Gd2Mn3Cu9P7 (P-6): calculated and measured properties

Volume
- measured: 14.43 Å³/atom (173 K, diffraction)
- calculated, DFT-r2SCAN: 14.23 Å³/atom